Q: What does HSE06@PBE give for HfO$_4$Zr (space group #65) (at 8 gigapascals)?
A: The computed minimum direct band gap is 5.774 eV.

Task: estimate the RPBE result for Ge$_2$O$_6$TiZr (space group #107).
Answer: computed minimum direct band gap 2.725 eV

Task: estimate the r2SCAN result for AsGa$_3$O$_{12}$P$_2$ (space group #5) (+1.6% biaxial strain in (001), no Poisson relaxation).
Answer: E$_{strain}$ 0.949 meV/atom and average in-plane stress (tensile positive) 1.236 GPa

Task: estimate the PBE result for O$_3$RuSr (space group #12) (-1% biaxial strain parallel to (100)).
Answer: electronic DOS in a window of about ±0.4 eV centered on the Fermi energy 0.614 states/eV per atom, E$_{strain}$ 0.358 meV/atom and average in-plane stress (tensile positive) -0.516 GPa

Task: estimate the LDA result for L10 NiCu (space group P4/mmm) (-1.6% biaxial strain in the (001) plane).
Answer: average Fermi velocity 3.217 10⁵ m/s, E$_{strain}$ 3.974 meV/atom and average in-plane stress (tensile positive) -4.244 GPa

Task: estimate the PBEsol result for PrN (space group Fm-3m) (+1% biaxial strain in the (001) plane, other dimensions held).
Answer: magnetic moment 0.93 μB per atom

When NZr (Fm-3m) is measured, the formation enthalpy is -87 kcal/mol (298 K).
Task: estimate the MS2 result for rocksalt NZr (space group #225) (remark: doubtful: it includes the strain energy of another functional's geometry).
Answer: formation energy per atom -1.88 eV per atom

Q: What does PBEsol give for CN$_3$Nb$_4$ (space group #25)?
A: The V/N is 10.8 A^3/atom.

Task: estimate the MACE-MPA-0 (machine-learned potential) result for As$_2$Mg$_4$O$_9$ (space group #147) (P$\bar{3}$ site ordering, fraction of unlike pairs = 67%).
Answer: formation energy per atom -2.14 eV per atom

Experimentally, GeS (Pnma) has a smallest direct gap of 1.7 eV (single crystal, 20 K, photoreflectance).
Task: estimate the GW (G₀W₀@PBE) result for GeS (space group #160) (remark: doubtful: the step to a band edge, which was taken from another method's bands, may not hold here).
Answer: computed minimum direct band gap 0.220 eV

Task: estimate the SevenNet-l3i5 (machine-learned potential) result for BiNbO$_8$Sr$_4$ (space group #12).
Answer: Hill shear modulus 40.40 GPa and Young's modulus (Voigt–Reuss–Hill average) 104.8 GPa

Task: estimate the PBEsol result for a two-dimensional (2D) nanosheet of BiSbTe$_3$ (biaxially strained in plane by +1.5%).
Answer: electron affinity (EA) 4.62 eV

Task: estimate the PET-OMAD-S (machine-learned potential) result for Pd$_3$Zn$_2$ (space group #69).
Answer: V/N 13.9 A^3/atom

Experimentally, unstrained CrTe (P63/mmc) has a saturation moment per atom of 1.2 μB (extrapolated to 0 K).
Q: What does PBE give for NiAs-type CrTe (space group P63/mmc) (+2% biaxial strain in the (0001) plane) (remark: not the ground state)?
A: The magnetic moment is 0.00 μB per atom.

Q: What does PET-MAD-S 1.6 (machine-learned potential) give for HfMoN$_2$ (space group #187)?
A: The formation energy per atom is -1.02 eV per atom.

Task: estimate the MACE-MPA-0 (machine-learned potential) result for O$_{10}$Si$_3$Zr$_2$ (space group #5).
Answer: compression modulus 47 GPa